First-principles data

formula & symmetry & system & theory & remark & result & expt. \\
\hline
ordered Mg0.8Zn0.2S0.4Se0.6 & Imm2 & - & BEEF-vdW & - & computed band-gap energy 2.54 eV & - \\
Sr2PbS4 & P21/m & on the lattice of Sr2GeS4 & r²SCAN & - & lowest Γ-point phonon frequency excluding acoustic modes (imaginary reported as negative) -80.82 cm-1 & - \\
LiNa2BiCl6 & R3 & - & GGA-PBEsol & doubtful & directionally averaged hole effective mass (harmonic mean) 3.007 m₀ & - \\
CdLaLuSiO6 & R3 & - & WC & - & volume 11.9 Å³/atom & - \\
ordered Mg0.25Zn0.5Cd0.25Te0.25S0.25Se0.5 & Pm & - & GGA-PBEsol & - & longitudinal wave velocity of the polycrystalline aggregate 4.105 km s⁻¹; polycrystalline shear wave velocity 2.037 km s⁻¹; Debye temperature ΘD from the average sound velocity 232.2 K & - \\
ordered Hg0.8Zn0.2S0.6Se0.4 & R3m & - & HSEsol & doubtful: the gap is so narrow that the bands may be inverted & effective mass of electrons 0.04 m₀ & - \\
anatase-type ZrO2 & I4_1/amd & - & PET-OMat-S (machine-learned potential) & - & volume 14.6 Å³/atom & ZrO2 (P21/c): volume 11.73 Å³/atom (298 K, diffraction) \\
CaLaZnCu & P3m1 & - & HSE & - & lowest Γ-point phonon frequency excluding acoustic modes (imaginary reported as negative) 49.42 cm-1 & - \\
CsKHgTe & F-43m & - & r²SCAN & - & effective mass of electrons 0.36 m₀ & - \\
AuCuZn & P3m1 & - & HSE & - & computed band-gap energy 0.00 eV & - \\
Ca2AlSbO6 & C2/m & - & Hartree-Fock+SOC & - & volume 11.0 Å³/atom & - \\
Y2AuCuGe2 & P3m1 & - & AM05 & - & formation energy -0.80 eV atom⁻¹ & - \\
ordered Mg0.25Hg0.25Zn0.5Te & I-42m & - & AM05 & - & computed band-gap energy 1.00 eV & - \\
BaAu2B2 & I4/mmm & using the BaRh2B2 cell parameters & r²SCAN & - & c-axis resistivity scaling figure of merit (ρ0λ) 27.55 10⁻¹⁶ Ω m² & - \\
Hf2AuC & R3m & on the lattice of Nb2AuC & HSE12s & - & mean density of states in a window of roughly ±0.2 eV centred on EF 0.754 states/eV per atom; ⟨vF⟩ 3.329 10⁵ m/s & - \\
Nb3N & P-6m2 & using the Re3N cell parameters & HSE & without LO-TO splitting & highest-frequency Γ mode without LO–TO splitting 764 cm-1 & - \\
SrC2 & C2/m & using the CaC2 cell parameters & GGA-PBEsol & - & average nearest-neighbour interatomic distance 1.696 Å; ⟨d⟩ from the Sr site to its 9 NNs 2.689 Å & - \\
AgAlS2 & P3m1 & biaxially strained by -1.5% in the (0001) plane & GGA-PBEsol & - & lowest Γ-point phonon frequency excluding acoustic modes (imaginary reported as negative) 46.04 cm-1; one-third of the trace of the high-frequency dielectric tensor 8.139; polarization-averaged long-wavelength refractive index 2.853; linear birefringence (e-ray index minus o-ray index) 0.212 & unstrained AgAlS2 (chalcopyrite, I-42d): refractive index 2.3 \\
Rb4SnGe3Sb2Bi2 & Cm & - & r²SCAN & - & volume 36.5 Å³/atom & - \\
ordered Cd0.5Zn0.5SiAs2 & I-4 & biaxially strained by +2% in the (100) plane & PBE0 & - & computed band-gap energy 2.11 eV & - \\
ordered AlAs0.2Sb0.8 & Cm & - & PET-MAD-S 1.6+D3(BJ) (machine-learned potential) & - & formation energy -0.28 eV atom⁻¹ & - \\
CuNCO & Cmcm & - & r2SCAN+D3(BJ) & - & computed band-gap energy 1.85 eV & - \\
Sr3Al2O6 & I4/mmm & - & HSE & - & computed lowest direct bandgap 3.837 eV & Sr3Al2O6 (Pa-3): band gap 6.3 eV \\
TlCdRhI6 & P312 & - & r²SCAN & without LO-TO splitting & highest-frequency Γ mode without LO–TO splitting 194 cm-1 & - \\